Computed values

According to r2SCAN+rVV10, Cs2NbBr6 [I4/mmm] has an E_f of -1.59 eV/atom. At the r2SCAN+D4 level, Bi2Ge2Te5 [P3m1] shows an E_f of -0.15 eV/atom. In the lab, Bi2Ge2Te5 (P-3m1) shows a formation enthalpy of -0.2418 eV/atom (powder, 298 K, EMF of concentration cells). According to r2SCAN, ilmenite-type ZnMnO3 has an E_f of -1.89 eV/atom. At the r2SCAN level, KCuTiSe3 [Cmcm] shows an E_f of -1.13 eV/atom. At the PBE level, WS2 [Pma2] shows an E_f of -0.68 eV/atom. Experiment gives WS2 (P63/mmc) a formation enthalpy of -259.4 kJ/mol (thermochemical tables). At the PBE0 level, cubic Ba2CaWO6 shows an E_f of -2.87 eV/atom. At the r2SCAN level, Li3Co4O8 [P-3m1] shows an E_f of -1.60 eV/atom. At the r2SCAN level, SrRu2Ge2 [Fddd] shows an E_f of -0.55 eV/atom. According to r2SCAN+rVV10, CuFeSeI [P3m1] has an E_f of -0.19 eV/atom. At the PBE level, scheelite-type CaMoO4 shows an E_f of -2.55 eV/atom. Experiment gives it a formation enthalpy of -1541.4 kJ/mol (single crystal, 298 K). At the r2SCAN+rVV10 level, ordered Sn0.5Ge0.5S [Cm] shows an E_f of -0.38 eV/atom. At the r2SCAN level, Mn2FeGaC [C2/m] shows an E_f of -0.11 eV/atom. At the r2SCAN level, PdCu3Au2 [P4/nmm] shows an E_f of -0.11 eV/atom. At the r2SCAN+U+rVV10 level, Rb5Fe3Cl12 [P1] shows an E_f of -1.72 eV/atom. According to r2SCAN, Na2PdCl6 [R-3] has an E_f of -1.26 eV/atom. At the r2SCAN level, CeZrAs4 [Pmc21] shows an E_f of -1.01 eV/atom. According to r2SCAN, NaMnF4 [P21/c] has an E_f of -2.95 eV/atom. At the r2SCAN level, KLuSe2 [R-3m] shows an E_f of -1.99 eV/atom. At the r2SCAN level, ordered Rb0.5Na0.5MnP [P4mm] shows an E_f of -0.67 eV/atom. At the r2SCAN level, BaAgAl2Sn [P4/nmm] shows an E_f of -0.34 eV/atom. At the r2SCAN level, Rb3NaO [P63/mmc] shows an E_f of -0.64 eV/atom. At the r2SCAN level, CaRh2Zn3 [P6/mmm] shows an E_f of -0.50 eV/atom. At the r2SCAN level, LaNpIr3In [P-3m1] shows an E_f of -0.62 eV/atom. According to r2SCAN, KCoS2 [C2/c] has an E_f of -0.82 eV/atom. At the r2SCAN level, Cd2Cr3RhTe8 [C2/c] shows an E_f of -0.47 eV/atom. According to r2SCAN, BaCu8P4 [I4/m] has an E_f of -0.35 eV/atom. According to r2SCAN+rVV10, Mg6Cu16Si7 [Fm-3m] has an E_f of -0.19 eV/atom. At the r2SCAN level, Sr2ZnS3 [Pnma] shows an E_f of -1.93 eV/atom. At the r2SCAN level, PdPb7Bi2 [I4/m] shows an E_f of -0.06 eV/atom. According to HSEsol, Li4AgI5 [R3m] has an E_f of -1.15 eV/atom. At the r2SCAN level, Fe6InGaH2 [Fm-3m] shows an E_f of 0.01 eV/atom. At the r2SCAN level, MgVO3 [Pnma] shows an E_f of -2.79 eV/atom.